r2SCAN run on Gd₂NiRh (Fm-3m, no. 225) finished: theoretical band gap Eg = 0.00 eV
r2SCAN+rVV10 run on NeVOF2 (P4mm) finished: maximum local magnetic moment = 0.72 Bohr magnetons, magnetization = 0.00 T, ferromagnetic stabilization energy relative to the lowest competing magnetic order = -29.1 meV per magnetic atom
r2SCAN run on Co₄Fe₅Sn (R-3m, no. 166) finished: volumetric mass density = 8.46 g/cm^3, signed distance to the hull of all other phases (positive above) = 163 meV/atom, cohesive energy = 4.57 eV/atom, total DOS at the Fermi energy = 0.66 per eV per atom
HSE06 run on BiNaS₂ (R-3m, no. 166) finished: theoretical smallest direct band-gap energy Eg,dir = 2.25 eV [experiment: BiNaS2 (alloy, Fm-3m): band gap = 1.4 eV (nanostructure, optical absorption)]
LAK run on ordered Sr₁.₅Ca₁.₅P₂ (P3m1, no. 156) finished: total magnetic moment per atom = 0.00 μB per atom
r2SCAN+rVV10 run on K₃Se₄V (Pnma, no. 62) finished: atomic volume = 30.1 Å3/atom
r2SCAN run on rock-salt CTa (Fm-3m, no. 225) finished: volumetric mass density = 14.43 g/cm^3, signed distance to the hull of all other phases (positive above) = -32 meV/atom, cohesive energy = 8.47 eV/atom, total DOS at the Fermi energy = 0.30 per eV per atom [experiment: density = 14.3 g/cm³ (298 K), cohesive energy = 8.49 eV per atom (NaCl type)]
r2SCAN run on double perovskite LaMgNaO₆W (C2/m, no. 12) finished: atomic volume = 12.0 Å3/atom [experiment: volume = 12.05 Å³/atom (diffraction)]
r2SCAN run on MnScO3 (Cc) finished: atomic volume = 10.8 Å3/atom
r2SCAN+rVV10 run on Cu₅I₁₃Ti₂ (P1, no. 1) finished: volumetric mass density = 5.54 g/cm^3, signed distance to the hull of all other phases (positive above) = 32 meV/atom, cohesive energy = 2.96 eV/atom
r2SCAN run on Si₂Zr (Cmcm, no. 63) finished: atomic volume = 16.8 Å3/atom [experiment: volume = 16.71 Å³/atom (diffraction)]
r2SCAN run on AsBaMn (P4/nmm, no. 129) finished: volumetric mass density = 4.92 g/cm^3, signed distance to the hull of all other phases (positive above) = 119 meV/atom, cohesive energy = 3.58 eV/atom, total DOS at the Fermi energy = 0.30 per eV per atom
r2SCAN run on LaRh₃Si₂ (P6/mmm, no. 191) finished: volumetric mass density = 8.40 g/cm^3, cohesive energy = 6.01 eV/atom, total DOS at the Fermi energy = 0.228 per eV per atom
r2SCAN run on Ag5Fe3Al2O10 (Pm) finished: volumetric mass density = 5.78 g/cm^3, signed distance to the hull of all other phases (positive above) = 86 meV/atom, cohesive energy = 4.65 eV/atom
r2SCAN run on Ba₂EuO₆W (Fm-3m, no. 225) finished: volumetric mass density = 7.51 g/cm^3, signed distance to the hull of all other phases (positive above) = 9 meV/atom, cohesive energy = 6.13 eV/atom
PBE run on NbFeGe (P-62m) finished: enthalpy of formation = -0.37 eV/atom